GW (G0W0 from HSE06) run on triclinic GaBrI₂ (space group P-1), at 4 GPa finished: computed minimum direct band gap = 3.679 eV
HSE06+D3 run on HfTiS3Se (space group Cm), +3.6% shear strain between [001] and [010] finished: computed minimum direct band gap = 0.887 eV, total energy per atom referenced to zero strain = 5.116 meV per atom, shear stress = 2.082 GPa
rev-vdW-DF2 run on hexachlorobenzene (C₆Cl₆) finished: computed minimum direct band gap = 3.281 eV
PBEsol run on tetragonal Ti₂GeSiO₈ (space group I-4) finished: computed minimum direct band gap = 2.588 eV
HSE06 run on monoclinic LuHO₂ (space group P2₁/m), fixed DyHO₂ cell finished: computed minimum direct band gap = 5.404 eV
LDA run on tetragonal ZrSiO₄ (space group I4₁/amd), (110) in-plane biaxial strain of +2%, no out-of-plane cell relaxation finished: computed minimum direct band gap = 4.638 eV
HISS run on CH6BF4N3 (space group R3m), at 4 GPa finished: computed minimum direct band gap = 8.251 eV, harmonic mean of the directional hole effective masses = 2.791 m0; vs expt.: CH6BF4N3 (R3m) at ambient pressure: optical gap = 6.42 eV (UV transmission cut-off edge)
r²SCAN run on monoclinic HfAu₂Se₃ (space group C2/m) finished: computed minimum direct band gap = 0.755 eV